Simulation summary

Formula & Space group & System & observed & Functional & Remark & Highest-frequency Γ mode without LO–TO splitting [cm⁻¹] \\
\hline
B2PSb & R3m & +2% uniaxial strain along [11-20] & - & DFT-PBEsol & doubtful: differences from other cells or methods may come from unequal k-meshes, smearings or other settings; without LO-TO splitting & 771 \\
CaAg2In & Fm-3m & at 1.5 GPa & - & DFT-HSE06 & without LO-TO splitting & 203 \\
intermetallic ZnZr3 & P-6m2 & - & - & DFT-PBEsol & without LO-TO splitting & 196 \\
intermetallic Co8Sn & I4/mmm & - & - & DFT-r2SCAN & without LO-TO splitting & 286 \\
cesium rubidium calcium antimonide (CsRbCa2Sb2) & P4mm & - & - & PET-MAD-S 1.6 (machine-learned potential) & without LO-TO splitting & 196 \\
intermetallic Mo2RhAg & Pmmm & at the lattice parameters of Mo2RhNi & - & DFT-HSE06 & without LO-TO splitting & 287 \\
CsSrTlCl6 & P312 & - & - & DFT-r2SCAN & without LO-TO splitting & 240 \\
rhombohedral BaTiO3 & - & (11-20)-plane biaxial strain: -1.6% & unstrained BaTiO3 (R3m): highest zone-centre phonon 522 cm⁻¹ (single crystal, Raman scattering) & DFT-r2SCAN & without LO-TO splitting & 523 \\
Co3Si & P63/mmc & +2.4% uniaxial strain along [0001], other dimensions held & - & GFN1-xTB (tight binding) & without LO-TO splitting & 366 \\
NaAlAsH & P63mc & at 6 GPa & - & PET-MAD-S 1.6 (machine-learned potential) & without LO-TO splitting & 1759 \\
V4Rh & I4/m & - & - & SevenNet-l3i5 (machine-learned potential) & without LO-TO splitting & 214 \\
Ba2Cd2As2O & I4/mmm & at the lattice parameters of Ba2Mg2As2O & - & DFT-HSE06 & without LO-TO splitting & 449 \\